DFT results

We ran PBE on GaInCu2O4 [P-3m1] (+1.2% biaxial strain in the (0001) plane) (remark: without LO-TO splitting) and found that its ω_max(Γ) is 688 1/cm.
We ran PBEsol on Ga2AlAs3 [P3m1] (+2% uniaxial strain along [11-20], other dimensions held) (remark: without LO-TO splitting) and found that its ω_max(Γ) is 357 1/cm.
When Ti2SnO6 [C222] is calculated with PBE (remark: without LO-TO splitting), the ω_max(Γ) is 937 1/cm.
When Cu2CN2 [I4/mmm] (-0.75% biaxial strain in the (100) plane) is calculated with r2SCAN (remark: without LO-TO splitting), the ω_max(Γ) is 2004 1/cm.
We ran EAM (force field) on PdPtNi2 [P2/m] (remark: without LO-TO splitting) and found that its ω_max(Γ) is 272 1/cm.
We ran PBE on yttrium niobate [Cmmm] (remark: without LO-TO splitting) and found that its ω_max(Γ) is 763 1/cm. As measured, YNbO4 (M fergusonite (monoclinic), C2/c) has a highest zone-centre phonon of 815 cm⁻¹ (powder, Raman-active modes only, Raman spectroscopy).
We ran PET-OMat-S+D3(BJ) (machine-learned potential) on ordered AlSe0.75S0.25 [P3m1] (remark: without LO-TO splitting) and found that its ω_max(Γ) is 464 1/cm.
We ran SevenNet-l3i5 (machine-learned potential) on L21 AlCo2V (remark: without LO-TO splitting) and found that its ω_max(Γ) is 241 1/cm.
We ran PBEsol on cubic BaTiO3 [Pm-3m] (remark: without LO-TO splitting) and found that its ω_max(Γ) is 466 1/cm. In the lab, BaTiO3 (tetragonal perovskite, P4mm) shows a highest zone-centre phonon of 520 cm⁻¹ (powder, 300 K, Raman spectroscopy).
We ran PET-OMat-S (machine-learned potential) on ordered Sn0.4Si0.6C [P3m1] (remark: without LO-TO splitting) and found that its ω_max(Γ) is 856 1/cm.
We ran r2SCAN on CsCl-type CsBr [Pm-3m] (remark: without LO-TO splitting) and found that its ω_max(Γ) is 71 1/cm. In the lab, it shows a highest zone-centre phonon of 76.39 cm⁻¹ (measured phonon dispersion).
When NbTiZrN3 [P3m1] is calculated with MACE-MPA-0 (machine-learned potential) (remark: without LO-TO splitting), the ω_max(Γ) is 498 1/cm.
When Nb2TiHfO8 [C222] is calculated with MACE-MPA-0 (machine-learned potential) (remark: without LO-TO splitting), the ω_max(Γ) is 567 1/cm.
When lanthanum lutetium oxide [P3m1] (+1.2% biaxial strain in the (0001) plane) is calculated with PBE (remark: without LO-TO splitting), the ω_max(Γ) is 514 1/cm.
We ran Stillinger-Weber (force field) on 4H-cadmium telluride [P6_3mc] (remark: without LO-TO splitting) and found that its ω_max(Γ) is 204 1/cm. In experiments on CdTe (F-43m), the highest zone-centre phonon is 141 cm⁻¹ (Raman scattering).
We ran PBE on an atomically thin sheet of tungsten disulphide (remark: without LO-TO splitting) and found that its ω_max(Γ) is 425 1/cm.